First-principles data

triclinic Li4Sc2BiSbS8 [P-1] | LAK | mean electron effective mass: 0.92 electron masses
Zn5S3Se2 [Cm], neutral S-on-Se antisite (site 2 of 2), 30-atom cell, from the pure elements | PBE | formation energy: -0.24 eV
rock-salt YBi [Fm-3m], (110) surface, 6.6 Å film | PBEsol | density of states within about 0.2 eV of the Fermi level: 0.496 states/eV per atom
rhombohedral B2NP [R3m], (11-20) facet, 5.8 Å slab | PBEsol | calculated smallest direct gap: 1.102 eV
monoclinic GeSn2N4 [Pm] | SevenNet-l3i5+D3(BJ) (machine-learned potential) | highest zone-centre vibration of the computed cell: 805.8 cm⁻¹
BiSbTe3, substitutional Cl on the Te site (next to 2 Bi and 1 Sb) in a sheet, 1 in every 12 substituted | PBEsol (remark: doubtful) | work function: 4.29 eV
monoclinic In2HfSiO7 [Cm] | PBEsol | volume: 13.5 Å³ per atom
Ta2VC3 [Immm] | rSCAN (remark: doubtful: it includes the strain energy of another functional's geometry) | energy of mixing from TaC and VC in the Fm-3m structure: 29.12 meV/atom
HfSTe, neutral Hf vacancy in a sheet, under +2% of biaxial strain in its plane, 36-atom cell, from the pure elements | MACE-MPA-0 (machine-learned potential) | formation energy: 4.65 eV
Suzuki phase Na6MnCl8, neutral missing Cl atom (6-fold site), supercell of 30 atoms | PBEsol | largest spin moment on one atom: 4.291 μB
PtS [P42/mmc], neutral Pt vacancy, under -1% of biaxial strain in the (001) plane, 32-atom cell, Pt-rich | SevenNet-l3i5 (machine-learned potential) | formation energy: 0.85 eV
chalcopyrite CuBS2, substitutional Ge on the B site, 1 in every 8 substituted | PBEsol | calculated widest gap near the Fermi level: 0.868 eV | calculated gap between filled and empty levels: 0.000 eV [observed: undoped CuBS2 (I-42d): band gap 3.61 eV (powder, UV-Vis diffuse reflectance)]
rhombohedral indium monoselenide [R3m], nanosheet, 3 layers thick | PET-MAD-S 1.6+D3(BJ) (machine-learned potential) | cleavage energy: 0.32 J/m²
half-Heusler LuNiSb [F-43m], (110) surface, 4.4 Å film | PBEsol | surface energy: 1.43 J/m²
magnesium metasilicate, (001)-oriented film, ~7 Å thick, outermost O replaced by S | WC | ionization potential: 6.01 eV
TiNbSi2 [Immm] | PBEsol | density of states within about 0.2 eV of the Fermi level: 0.478 states/eV per atom | mean Fermi velocity: 5.418 10⁵ m/s
cubic Hf3TiN4 [Pm-3m], neutral interstitial H, pure-element reservoirs, 32-atom supercell | SevenNet-l3i5 (machine-learned potential) | formation energy: 1.35 eV
hexagonal molybdenum phosphide [P-6m2], (11-20) facet, 8.0 Å slab | revPBE (remark: doubtful: it includes the strain energy of another functional's geometry) | surface energy: 2.33 J/m²
monoclinic SnGe2O6 [C2/c], (001) facet, 5.3 Å slab | PBEsol | mean distance to the nearest neighbour: 1.799 Å | distance between the film's outermost nuclei: 4.825 Å | shortest distance between two atoms: 1.718 Å
orthorhombic PtNiSi2 [Pmc21], (010) facet, 17.6 Å slab | LDA (remark: doubtful: it includes the strain energy of another functional's geometry) | surface energy: 2.57 J/m²
GaAl5P6 [Cm], neutral P vacancy (site 5 of 6), 36-atom cell, from the pure elements | LDA (remark: doubtful: it includes the strain energy of another functional's geometry) | formation energy: 4.19 eV
monoclinic Hf5ZrAl2N2 [Cm] | PBE (remark: doubtful: it includes the strain energy of another functional's geometry) | formation energy: -0.94 eV per atom
rhombohedral La2SbBi [R-3m] | PBE | density of states within about 0.2 eV of the Fermi level: 0.166 states/eV per atom | mean Fermi velocity: 5.996 10⁵ m/s
rhombohedral Co3PdSi4 [R3], substitutional Ga on the Si site (next to 6 Co, 1 Pd and 6 Si), dopant: Ga, 25% | LDA (remark: doubtful: the average over energy may be far from the value at the Fermi level itself, and can even change the other way) | density of states within about 0.4 eV of the Fermi level: 0.348 states/eV per atom
tetragonal ZrRuNiSi2 [I-4m2], (100) facet, 5.8 Å slab | PBE | surface energy: 2.28 J/m²
cubic WAl12 [Im-3], (001) facet, 11.4 Å slab | PET-OMat-S (machine-learned potential) | surface energy: 1.19 J/m²
PbFI, Bi substituting for Pb in a sheet, under +1.5% of biaxial strain in its plane, 1 in 8 | r²SCAN (remark: doubtful) | ionization potential: 5.58 eV
rock-salt LiCl [Fm-3m] | r²SCAN | formation energy: -2.08 eV per atom [observed: formation enthalpy -405 kJ/mol, or -2.1 eV/atom (298 K)]
CuSnO2, nanosheet | PBE+D3(BJ) (remark: doubtful) | electron affinity: 3.79 eV
Al3P2As [Imm2], (010) surface, 11.8 Å film | PBE | calculated band gap: 1.08 eV
tetragonal TiAu4 [I4/m], (110) facet, 13.6 Å slab | WC | density of states within about 0.2 eV of the Fermi level: 0.506 states/eV per atom
BiSbSeTe2, neutral Te vacancy (next to 2 Bi and 1 Sb) in a sheet, 20-atom cell | PBEsol (remark: doubtful) | ionization potential: 4.73 eV